Q: What does DFT-PBEsol give for SnCuAg₂ (P2₁/m)?
A: The V/N is 16.8 Å³ per atom.

Measurements on SiO2 (β-quartz, P6222) at ambient pressure find a = 5, c = 5.5 Å and a density of 2.533 g/cm³.
Task: estimate the DFT-PBE result for beta-quartz SiO₂ (under 6 GPa pressure).
Answer: cell parameter a 5.041 Å, lattice parameter c 5.566 Å, mass per unit volume 2.443 g cm⁻³, average nearest-neighbor distance ⟨dNN⟩ 1.617 Å, shortest Si–X distance (X in the first shell) 1.617 Å and longest Si bond length in the first coordination shell 1.617 Å

Task: estimate the DFT-r2SCAN result for one-dimensional long-period superstructure Cu₃Pd (P4/mmm) (strained +5.4% in shear between [001] and [100]).
Answer: density of states N(E) averaged over approximately EF ± 0.4 eV 0.276 states/eV per atom

Task: estimate the DFT-PBEsol result for AlB2-type WB₂.
Answer: density of states N(E) averaged over approximately EF ± 0.2 eV 0.453 states/eV per atom, Fermi velocity averaged over the Fermi surface 7.450 10⁵ m/s, isotropic shear modulus μ (Hill approximation) 156.6 GPa, E_VRH 407.6 GPa, elastic stiffness constant C11 625.7 GPa and elastic stiffness constant C12 157.0 GPa

Q: What does DFT-PBEsol give for ordered PbS₀.₄Se₀.₄Te₀.₂ (I-4m2) (under 0.5 GPa pressure)?
A: The mass per unit volume is 7.337 g cm⁻³, the average nearest-neighbor distance ⟨dNN⟩ is 2.868 Å, the shortest Te–X distance (X in the first shell) is 3.097 Å, the longest Te bond length in the first coordination shell is 3.097 Å and the volume change is -18.67 %.

Task: estimate the DFT (LDA) result for a two-dimensional (2D) nanosheet of MoTe₂.
Answer: valence band maximum below the vacuum level 5.07 eV

Q: What does DFT-PBE give for ordered GaP₀.₅Sb₀.₅ (R3m) (in the Ga₂AsSb lattice) (remark: without LO-TO splitting)?
A: The highest Γ-point phonon frequency is 307 1/cm.

Q: What does WC give for VLaLiAs₂ (Pmmm) (in the ferromagnetic phase) (remark: doubtful: it includes the strain energy of another functional's geometry)?
A: The E_f is -0.70 eV atom⁻¹.

Q: What does DFT-PBE give for Zn₅Si (R32)?
A: The E_f is 0.15 eV atom⁻¹.

Measurements on unstrained CsO (Immm) find a volume of 26.11 Å³/atom (diffraction).
Q: What does DFT-PBE give for CsO (Immm) (under uniaxial strain of +2% in the [001] direction)?
A: The V/N is 28.9 Å³ per atom.

Task: estimate the rev-vdW-DF2 result for ZnCdGeO3 (P4mm).
Answer: density of states N(E) averaged over approximately EF ± 0.4 eV 0.185 states/eV per atom

Task: estimate the DFT (LDA) result for Zn₃TeO₆ (R3).
Answer: average electron effective mass 0.22 mₑ